1. Os<sub>5</sub>MnV<sub>4</sub> (Amm2, orthorhombic): DFT-PBEsol volume 13.2 Å³/atom
2. CuAu-ordered CuInTe2 (P-4m2): r²SCAN+D3(BJ)-ATM volume 29.9 Å³/atom; vs observed: CuInTe2 (I-42d): volume = 29.33 Å³/atom (diffraction)
3. SrPd5 (P6/mmm): DFT-PBEsol volume 18.1 Å³/atom; vs observed: volume = 18.66 Å³/atom (diffraction)
4. ScZn<sub>3</sub>S<sub>4</sub> (Cmmm, orthorhombic): PET-OMat-S (machine-learned potential) volume 17.5 Å³/atom
5. WNb2Al (P4/mmm): optB88-vdW volume 17.1 Å³/atom
6. CdAg<sub>2</sub>SiSSe<sub>3</sub> (Cm, monoclinic), -1% biaxial strain parallel to (001): SevenNet-0 (machine-learned potential) volume 25.6 Å³/atom
7. Zn<sub>3</sub>AuPd<sub>2</sub> (P4/mmm, tetragonal), P = 10 GPa: HISS volume 13.8 Å³/atom
8. AlIn<sub>2</sub>As<sub>2</sub>Sb (I-4m2, tetragonal): mBEEF volume 28.4 Å³/atom
9. Al<sub>3</sub>RhPtRu (Amm2, orthorhombic): BLYP volume 15.3 Å³/atom
10. SnAg (Amm2, orthorhombic): DFT-r2SCAN volume 23.1 Å³/atom
11. GaW<sub>2</sub>C (R3m, rhombohedral): DFT-r2SCAN volume 13.1 Å³/atom
12. ordered Cs<sub>0.4</sub>Li<sub>0.6</sub>I (C2/m, monoclinic), P = 8 GPa: DFT-PBEsol volume 27.6 Å³/atom